Calculated properties

Ta$_3$W$_3$Mo$_2$ (space group P-1), neutral antisite Mo on the Ta sublattice (next to 8 W), 32-atom supercell
functional: r2SCAN
density of electronic states g(E) within roughly 0.4 eV on either side of the Fermi level: 0.473 states/eV per atom

Ru$_2$Co$_5$Ni$_3$ (space group P3m1), Fe substitutional on Co (next to 9 Co and 3 Ru), 6.67% Fe substitution
functional: r2SCAN
density of electronic states g(E) within roughly 0.4 eV on either side of the Fermi level: 0.976 states/eV per atom
degree of spin polarisation around E$_F$: -33.70 %
total spin magnetic moment of the cell: 35.4 Bohr magnetons
highest spin magnetic moment among all atomic sites: 2.881 Bohr magnetons

La$_2$Pd$_3$AuP$_4$ (space group C222), As substitutional on P (site 2 of 3), 1 in every 12 substituted
functional: PBEsol
density of electronic states g(E) within roughly 0.4 eV on either side of the Fermi level: 0.344 states/eV per atom

triclinic WVS2Se2 (space group No. 1)
functional: rVV10
density of electronic states g(E) within roughly 0.4 eV on either side of the Fermi level: 0.575 states/eV per atom

Ti$_4$BiN$_2$S (space group P-6m2)
functional: r2SCAN
density of electronic states g(E) within roughly 0.4 eV on either side of the Fermi level: 0.500 states/eV per atom

InAl$_5$N$_3$As$_3$ (space group Cm), Sb substitutional on As (site 2 of 3), 11.1% Sb substitution
functional: PBEsol
density of electronic states g(E) within roughly 0.4 eV on either side of the Fermi level: 0.083 states/eV per atom

Sc3InO2 (space group Pmmn)
functional: HSE06
density of electronic states g(E) within roughly 0.4 eV on either side of the Fermi level: 0.240 states/eV per atom

Y$_6$Rh$_5$Ga (space group C2/m), neutral antisite Ga on the Rh sublattice (site 3 of 3), 24-atom supercell
functional: r2SCAN
density of electronic states g(E) within roughly 0.4 eV on either side of the Fermi level: 0.521 states/eV per atom

CaFeCoC2 (space group I-4m2), B substituting for C, 10% B
functional: HSE06
density of electronic states g(E) within roughly 0.4 eV on either side of the Fermi level: 0.211 states/eV per atom

Ca$_2$Zn$_4$InGa$_3$ (space group P-4m2)
functional: r²SCAN+D3(BJ)
density of electronic states g(E) within roughly 0.4 eV on either side of the Fermi level: 0.313 states/eV per atom

L12 AuCu$_3$, Sb substitutional on Cu, 1 in every 24 substituted
functional: PBEsol
density of electronic states g(E) within roughly 0.4 eV on either side of the Fermi level: 0.291 states/eV per atom

Zn$_2$Ga (space group I4/mmm), neutral N interstitial, 27-atom supercell
functional: PBEsol
density of electronic states g(E) within roughly 0.4 eV on either side of the Fermi level: 0.266 states/eV per atom

Sr5Ga2Sn (space group Fmmm)
functional: LDA
density of electronic states g(E) within roughly 0.4 eV on either side of the Fermi level: 0.821 states/eV per atom

TiMo$_6$Al (space group C2/m), neutral O interstitial, 24-atom supercell
functional: PBEsol
density of electronic states g(E) within roughly 0.4 eV on either side of the Fermi level: 0.637 states/eV per atom

Hf7TaC6N2 (space group Cm)
functional: HISS
density of electronic states g(E) within roughly 0.4 eV on either side of the Fermi level: 0.163 states/eV per atom

L12 TiRh$_3$
functional: vdW-DF-cx
density of electronic states g(E) within roughly 0.4 eV on either side of the Fermi level: 0.905 states/eV per atom

ScPt$_3$Al$_2$ (space group P6$_3$/mmc)
functional: rMS-RPBEl
density of electronic states g(E) within roughly 0.4 eV on either side of the Fermi level: 0.279 states/eV per atom

Co$_3$Pd (space group P4/mmm)
functional: r2SCAN
density of electronic states g(E) within roughly 0.4 eV on either side of the Fermi level: 0.790 states/eV per atom
degree of spin polarisation around E$_F$: -64.47 %
highest spin magnetic moment among all atomic sites: 2.082 Bohr magnetons

rhombohedral TbC3O6H3 (space group No. 160)
functional: r2SCAN
density of electronic states g(E) within roughly 0.4 eV on either side of the Fermi level: 0.214 states/eV per atom
degree of spin polarisation around E$_F$: -100 %
highest spin magnetic moment among all atomic sites: 5.831 Bohr magnetons
measured: ordered moment = 8.86 μB (for Tb, 1.5 K, neutron powder diffraction in a 3 T field)

TaMoS$_3$Se (space group R3m), Te substitutional on Se, 1 in every 4 substituted
functional: LDA
density of electronic states g(E) within roughly 0.4 eV on either side of the Fermi level: 0.389 states/eV per atom

Ag$_5$In$_2$Sn (space group Pmmm), neutral Ag vacancy defect (site 3 of 4), 32-atom supercell
functional: r2SCAN
remark: doubtful: the k-mesh, or the interpolation on it, may be too coarse
density of electronic states g(E) within roughly 0.4 eV on either side of the Fermi level: 0.317 states/eV per atom

La$_3$RhPt$_2$In$_3$ (space group P31m), neutral In vacancy defect, 27-atom supercell
functional: vdW-DF2
density of electronic states g(E) within roughly 0.4 eV on either side of the Fermi level: 0.738 states/eV per atom

Hf5W (space group Cmmm)
functional: HSE06
density of electronic states g(E) within roughly 0.4 eV on either side of the Fermi level: 0.755 states/eV per atom

mitrofanovite Pt$_3$Te$_4$, Al substitutional on Pt (next to 3 Pt and 3 Te), 1 in every 12 substituted
functional: HSE12s
density of electronic states g(E) within roughly 0.4 eV on either side of the Fermi level: 0.289 states/eV per atom

SnGeSi$_4$ (space group P-3m1)
functional: HSE06
density of electronic states g(E) within roughly 0.4 eV on either side of the Fermi level: 0.044 states/eV per atom

Nb$_4$Ru$_5$Co (space group C2/m)
functional: HSE06
density of electronic states g(E) within roughly 0.4 eV on either side of the Fermi level: 0.338 states/eV per atom

Ti4In9Hg (space group Pm), far pair
functional: LDA
remark: doubtful: the average over energy may be far from the value at the Fermi level itself, and can even change the other way
density of electronic states g(E) within roughly 0.4 eV on either side of the Fermi level: 0.732 states/eV per atom

Y2PtZn3 (space group Pmm2), Cd substituting for Zn (next to 2 Pt and 1 Zn), 1 in 24
functional: r2SCAN
density of electronic states g(E) within roughly 0.4 eV on either side of the Fermi level: 0.590 states/eV per atom

NiCu$_6$ (space group P-1)
functional: r²SCAN+rVV10
density of electronic states g(E) within roughly 0.4 eV on either side of the Fermi level: 0.456 states/eV per atom

MnFe$_2$Ni$_3$ (space group P4/mmm)
functional: r2SCAN
density of electronic states g(E) within roughly 0.4 eV on either side of the Fermi level: 0.537 states/eV per atom
degree of spin polarisation around E$_F$: -46.90 %
highest spin magnetic moment among all atomic sites: 3.559 Bohr magnetons

CoPt$_4$Ni$_3$ (space group C2/m), neutral Ni vacancy defect (next to 2 Co, 4 Ni and 6 Pt), 24-atom supercell
functional: PBEsol
density of electronic states g(E) within roughly 0.4 eV on either side of the Fermi level: 1.287 states/eV per atom
degree of spin polarisation around E$_F$: -51.28 %
total spin magnetic moment of the cell: 14.92 Bohr magnetons
highest spin magnetic moment among all atomic sites: 2.004 Bohr magnetons

Rh$_2$Ni$_2$Cu$_3$ (space group C2/m)
functional: r2SCAN
density of electronic states g(E) within roughly 0.4 eV on either side of the Fermi level: 0.789 states/eV per atom
degree of spin polarisation around E$_F$: -43.23 %
highest spin magnetic moment among all atomic sites: 0.878 Bohr magnetons